Computed values

Q: What does hybrid DFT (HSE06) give for tetragonal ZnLaCa(100) (space group I4mm) (film 9.0 angstroms in thickness)?
A: The computed bandgap is 0.00 eV.

Q: What does hybrid DFT (HSE06) give for hexagonal GaNiPtSc (space group P6₃mc)?
A: The computed bandgap is 0.00 eV.

Q: What does hybrid DFT (HSE06) give for Sr4PSbCl2 (space group P2/m)?
A: The computed bandgap is 1.63 eV.

Q: What does HSE12s give for hexagonal PdLaSi(112̄0) (space group P6₃/mmc) (film 6.3 angstroms in thickness)?
A: The computed bandgap is 0.00 eV.

Task: estimate the DFT-PBEsol result for the (11-20) surface of TiS (space group P63/mmc) (11.2 Å film).
Answer: computed bandgap 0.00 eV

Task: estimate the hybrid DFT (HSE06) result for a sheet of Mn2NiO8 (space group P-3) (2 layers).
Answer: computed bandgap 2.02 eV

Q: What does MGGAC give for tetragonal ordered In₀.₂Al₀.₈Sb(100) (space group I4̄m2) (film 6.6 angstroms in thickness)?
A: The computed bandgap is 0.54 eV.

Q: What does DFT-PBEsol give for a film, in (101) orientation, of ZnCaBa₄ (thickness ≈ 8 Å, indices referred to the ordered cell)?
A: The computed bandgap is 0.00 eV.

Task: estimate the hybrid DFT (HSE06) result for the (110) surface of HfTi3C2N2 (space group P4mm) (4.4 Å film).
Answer: computed bandgap 0.00 eV

Q: What does hybrid DFT (HSE06) give for monoclinic V₂NiS₄ (space group C2/m)?
A: The computed bandgap is 0.00 eV.

Task: estimate the hybrid DFT (HSE06) result for a (100) film of Ir4Al (about 9 Å thick ({310} on the underlying cubic axes)).
Answer: computed bandgap 0.00 eV

Task: estimate the DFT-PBEsol result for cubic Sc₄PN₃ (space group Pm3̄m).
Answer: computed bandgap 0.00 eV

Q: What does hybrid DFT (HSE06) give for monoclinic GaCd₂CuS₄(010) (space group Cm) (film 3.9 angstroms in thickness)?
A: The computed bandgap is 2.68 eV.

Task: estimate the v2-sregTM result for cubic ordered LaIn₀.₅Ga₀.₅ (space group Fm3̄m).
Answer: computed bandgap 0.00 eV

Q: What does DFT (r2SCAN) give for FeNiRh4S8 (space group F-43m)?
A: The computed bandgap is 0.00 eV.

Task: estimate the hybrid DFT (HSE06) result for monoclinic Ni₆PdFe₃(010) (space group P2₁/m) (film 8.1 angstroms in thickness).
Answer: computed bandgap 0.00 eV

Q: What does hybrid DFT (HSE06) give for cubic Ru₆Hf₂C(111) (space group Fm3̄m) (film 18.3 angstroms in thickness)?
A: The computed bandgap is 0.00 eV.

Task: estimate the HSE12 result for a film, in (001) orientation, of AlGa₂Au₃ (~10 Å thick ({001} of the parent tetragonal lattice)).
Answer: computed bandgap 0.00 eV

Task: estimate the hybrid DFT (HSE06) result for the (11-20) surface of NaZrS2 (space group R-3m) (5.4 Å film).
Answer: computed bandgap 0.00 eV

Q: What does DFT-PBEsol give for tetragonal InCaAs(100) (space group P4/nmm) (film 12.5 angstroms in thickness)?
A: The computed bandgap is 0.00 eV.

Q: What does HSE12s give for the (0001) surface of TaIr3 (space group R-3m) (4.5 Å film)?
A: The computed bandgap is 0.00 eV.

Task: estimate the HISS result for the (10-10) surface of GaBiTe2 (space group R-3m) (6.3 Å film).
Answer: computed bandgap 0.00 eV

Task: estimate the DFT-PBEsol result for the (010) surface of Ti2Ta4Nb (space group P-1) (12.2 Å film).
Answer: computed bandgap 0.00 eV

Q: What does BEEF-vdW give for monoclinic AuPtHf₂(100) (space group P2₁/m) (film 10.2 angstroms in thickness)?
A: The computed bandgap is 0.00 eV.

Q: What does rVV10 give for a free-standing 2D crystal of monoclinic AsSe₂ (space group C2) (1L)?
A: The computed bandgap is 1.43 eV.

Task: estimate the hybrid DFT (HSE06) result for Sr3CaGe2O8 (space group Amm2).
Answer: computed bandgap 4.71 eV

Q: What does r²SCAN+SOC give for the (11-20) surface of RuIrPd (space group P3m1) (8.1 Å film)?
A: The computed bandgap is 0.00 eV.

Task: estimate the r²SCAN+D3(BJ) result for SbAs3Se8 (space group Cm).
Answer: computed bandgap 0.64 eV

Q: What does hybrid DFT (HSE06) give for monoclinic Ga₆ZnCa₂(110) (space group C2/m) (film 5.0 angstroms in thickness)?
A: The computed bandgap is 0.00 eV.

Task: estimate the hybrid DFT (HSE06) result for monoclinic AlGaBSb₃ (space group Cm).
Answer: computed bandgap 0.78 eV

Q: What does HISS give for orthorhombic ZnSc₂N (space group Cmcm)?
A: The computed bandgap is 0.00 eV.

Task: estimate the SOGGA result for rhombohedral HfPbO₃(101̄1) (space group R3̄) (film 13.9 angstroms in thickness).
Answer: computed bandgap 2.57 eV
As measured, bulk HfPbO3 (perovskite, Pbam) has a band gap of 3.4 eV (optical measurement).